Computed values

When trigonal S2 Se4 Ti1 W2 [P3m1, No. 156] is calculated with r²SCAN+D3(BJ), the lattice constant a is 3.309 Å, the unit-cell edge length c is 19.52 Å, the density ρ is 7.138 g cm⁻³, the average nearest-neighbor distance ⟨dNN⟩ is 2.497 Å, the d_min(S–first shell) is 2.427 Å and the distance from S to its farthest first-shell neighbor is 2.432 Å.
We ran DFT (PBEsol) on tetragonal Ba3 In2 O5 Se1 [P4/mmm, No. 123] and found that its lattice constant a is 4.212 Å, its unit-cell edge length c is 11.49 Å, its density ρ is 6.518 g cm⁻³ and its average nearest-neighbor distance ⟨dNN⟩ is 2.409 Å.
We ran r²SCAN+rVV10 on monoclinic Cl4 Mo1 O1 Tl1 [C2, No. 5] (uniaxially strained by +2% along [001]) and found that its lattice constant a is 11.76 Å, its unit-cell parameter b is 4.003 Å, its unit-cell edge length c is 7.489 Å, its density ρ is 4.606 g cm⁻³, its average nearest-neighbor distance ⟨dNN⟩ is 2.293 Å and its d_min(O–first shell) is 1.697 Å.
As measured, Ca4Bi2O (I4/mmm) has a = 4.719 Å. When Ca4Bi2O [I4/mmm] is calculated with HSE06 hybrid DFT, the lattice constant a is 4.744 Å, the unit-cell edge length c is 16.55 Å, the density ρ is 5.297 g cm⁻³, the average nearest-neighbor distance ⟨dNN⟩ is 2.717 Å, the d_min(Bi–first shell) is 3.246 Å and the distance from Bi to its farthest first-shell neighbor is 3.376 Å.
As measured, C5H5N3O (P-1) has a = 5.216, b = 5.723, c = 9.926 Å (295 K, high-resolution powder X-ray diffraction, on the paper's own axes). When C5H5N3O [P-1] (at 8 GPa) is calculated with r²SCAN+D3(BJ), the lattice constant a is 4.705 Å, the unit-cell parameter b is 5.357 Å, the unit-cell edge length c is 8.939 Å, the density ρ is 1.998 g cm⁻³, the average nearest-neighbor distance ⟨dNN⟩ is 1.142 Å and the d_min(N–first shell) is 1.010 Å.
When tetragonal Mo5 Ni4 [I4/mmm, No. 139] (uniaxially strained by +2% along [110]) is calculated with r2SCAN meta-GGA, the lattice constant a is 8.257 Å, the unit-cell edge length c is 3.530 Å, the density ρ is 9.864 g cm⁻³, the average nearest-neighbor distance ⟨dNN⟩ is 2.566 Å, the d_min(Ni–first shell) is 2.557 Å and the distance from Ni to its farthest first-shell neighbor is 2.797 Å.
We ran DFT (PBEsol) on tetragonal Fe5 Ni4 Pt4 [I4/m, No. 87] and found that its lattice constant a is 9.438 Å, its unit-cell edge length c is 3.615 Å, its density ρ is 13.35 g cm⁻³, its average nearest-neighbor distance ⟨dNN⟩ is 2.528 Å, its d_min(Pt–first shell) is 2.533 Å and its distance from Pt to its farthest first-shell neighbor is 2.732 Å.
Experimentally, Bi1 Lu2 O2 (I4/mmm) has a = 3.806, c = 13.023 Å (ThCr2Si2 type, polycrystal, oxygen-deficient, nominal Lu2O0.7Bi2.0, powder XRD Rietveld). We ran r2SCAN meta-GGA on tetragonal Bi1 Lu2 O2 [I4/mmm, No. 139] and found that its lattice constant a is 3.801 Å, its unit-cell edge length c is 13.24 Å, its density ρ is 10.26 g cm⁻³, its average nearest-neighbor distance ⟨dNN⟩ is 2.447 Å, its d_min(O–first shell) is 2.186 Å and its distance from O to its farthest first-shell neighbor is 2.186 Å.
We ran r2SCAN meta-GGA on Zr6N [P-31m] (-1% uniaxial strain along [11-20]) and found that its lattice constant a is 5.684 Å, its unit-cell edge length c is 5.194 Å, its density ρ is 6.458 g cm⁻³, its average nearest-neighbor distance ⟨dNN⟩ is 2.255 Å, its d_min(Zr–first shell) is 2.248 Å and its distance from Zr to its farthest first-shell neighbor is 2.260 Å.
When Pd5PbP [P4/mmm] is calculated with r2SCAN meta-GGA, the lattice constant a is 3.977 Å, the unit-cell edge length c is 7.162 Å, the density ρ is 11.29 g cm⁻³ and the average nearest-neighbor distance ⟨dNN⟩ is 2.537 Å.
We ran r2SCAN meta-GGA on hexagonal Pt5 Yb1 [P6/mmm, No. 191] and found that its lattice constant a is 5.318 Å, its unit-cell edge length c is 4.392 Å, its density ρ is 17.73 g cm⁻³, its average nearest-neighbor distance ⟨dNN⟩ is 2.734 Å, its d_min(Pt–first shell) is 2.659 Å and its distance from Pt to its farthest first-shell neighbor is 2.679 Å.
We ran r2SCAN meta-GGA on W2CoAl3 [R-3m] and found that its lattice constant a is 4.981 Å, its unit-cell edge length c is 11.34 Å, its density ρ is 10.38 g cm⁻³, its average nearest-neighbor distance ⟨dNN⟩ is 2.483 Å, its d_min(W–first shell) is 2.701 Å and its distance from W to its farthest first-shell neighbor is 3.071 Å.
We ran r²SCAN+D3(BJ) on monoclinic Mo1 Re1 Se6 Ta1 [Cm, No. 8] and found that its lattice constant a is 13.17 Å, its unit-cell parameter b is 3.326 Å, its unit-cell edge length c is 10.04 Å, its density ρ is 8.329 g cm⁻³, its average nearest-neighbor distance ⟨dNN⟩ is 2.525 Å and its conventional-cell β is 121.9 °.
We ran DFT (PBEsol) on MnCoB2 [Pmc21] (at 6 GPa) and found that its lattice constant a is 2.981 Å, its unit-cell parameter b is 3.931 Å, its unit-cell edge length c is 5.235 Å, its density ρ is 7.335 g cm⁻³, its average nearest-neighbor distance ⟨dNN⟩ is 1.946 Å and its d_min(Co–first shell) is 2.074 Å.
Measurements on Cu2GeS3 (Cc) find a = 5.3 Å (on the paper's own axes) and a density of 4.413 g/cm³ (monoclinic, calculated from X-ray cell). When monoclinic Cu2GeS3 [Cc] is calculated with HSE06 hybrid DFT, the lattice constant a is 6.464 Å, the unit-cell parameter b is 11.34 Å, the unit-cell edge length c is 6.443 Å, the density ρ is 4.388 g cm⁻³, the average nearest-neighbor distance ⟨dNN⟩ is 2.246 Å and the conventional-cell β is 108.6 °.
Measurements on C8H5ClN4 (P-1) find a = 3.755, b = 10.098, c = 11.314 Å (187 K, X-ray diffraction, on the paper's own axes). When triclinic C8H5ClN4 [P-1, No. 2] (pressure: 4.5 GPa) is calculated with r²SCAN+D3(BJ), the lattice constant a is 3.368 Å, the unit-cell parameter b is 9.310 Å, the unit-cell edge length c is 10.80 Å, the density ρ is 1.993 g cm⁻³, the average nearest-neighbor distance ⟨dNN⟩ is 1.214 Å and the d_min(N–first shell) is 1.318 Å.
When monoclinic Cr1 Te4 V2 [C2/m, No. 12] is calculated with DFT (PBEsol), the lattice constant a is 13.82 Å, the unit-cell parameter b is 3.622 Å, the unit-cell edge length c is 6.585 Å, the density ρ is 7.479 g cm⁻³, the average nearest-neighbor distance ⟨dNN⟩ is 2.641 Å and the conventional-cell β is 116.5 °.
In experiments on N2O5 (P63/mmc) at ambient pressure, a = 5.41, c = 6.57 Å (diffraction). In experiments on N2O5 (solid, P63/mmc) at ambient pressure, the density is 2000 kg/m³ (298 K). We ran HSE06+D3 on nitronium nitrate (dinitrogen pentoxide) (pressure: 0.5 GPa) and found that its lattice constant a is 5.428 Å, its unit-cell edge length c is 6.430 Å, its density ρ is 2.187 g cm⁻³, its average nearest-neighbor distance ⟨dNN⟩ is 1.195 Å, its d_min(N–first shell) is 1.122 Å and its distance from N to its farthest first-shell neighbor is 1.250 Å.
We ran r2SCAN meta-GGA on Cd3Hg2Zn3S8 [P3m1] (-1% uniaxial strain along [0001]) and found that its lattice constant a is 4.031 Å, its unit-cell edge length c is 26.43 Å, its density ρ is 5.318 g cm⁻³, its average nearest-neighbor distance ⟨dNN⟩ is 2.432 Å, its d_min(Zn–first shell) is 2.314 Å and its distance from Zn to its farthest first-shell neighbor is 2.424 Å.
We ran rVV10 on orthorhombic C4H4I2ZnN2 [Imma, No. 74] (pressure: 6 GPa) and found that its lattice constant a is 7.088 Å, its unit-cell parameter b is 7.463 Å, its unit-cell edge length c is 12.33 Å, its density ρ is 4.067 g cm⁻³, its average nearest-neighbor distance ⟨dNN⟩ is 1.465 Å and its d_min(C–first shell) is 1.082 Å.
When rhombohedral C3 Ge1 Si1 [R3m, No. 160] is calculated with r²SCAN+rVV10, the lattice constant a is 2.850 Å, the unit-cell edge length c is 44.70 Å, the density ρ is 4.332 g cm⁻³ and the average nearest-neighbor distance ⟨dNN⟩ is 1.767 Å.
We ran HSE06 hybrid DFT on rhombohedral Au4 Br8 Li3 Na1 [R-3m, No. 166] and found that its lattice constant a is 8.432 Å, its unit-cell edge length c is 22.90 Å, its density ρ is 5.198 g cm⁻³, its average nearest-neighbor distance ⟨dNN⟩ is 2.506 Å, its d_min(Li–first shell) is 2.759 Å and its distance from Li to its farthest first-shell neighbor is 2.811 Å.
We ran r2SCAN meta-GGA on orthorhombic Hf2 O1 Sn1 [Fdd2, No. 43] (pressure: 6 GPa) and found that its lattice constant a is 5.627 Å, its unit-cell parameter b is 9.485 Å, its unit-cell edge length c is 10.47 Å, its density ρ is 11.69 g cm⁻³, its average nearest-neighbor distance ⟨dNN⟩ is 2.311 Å and its d_min(Sn–first shell) is 3.037 Å.
We ran HSE06 hybrid DFT on rhombohedral Ga1 In3 N4 [R-3m, No. 166] (pressure: 7.5 GPa) and found that its lattice constant a is 3.172 Å, its unit-cell edge length c is 31.18 Å, its density ρ is 8.621 g cm⁻³, its average nearest-neighbor distance ⟨dNN⟩ is 2.229 Å, its d_min(N–first shell) is 2.160 Å and its distance from N to its farthest first-shell neighbor is 2.285 Å.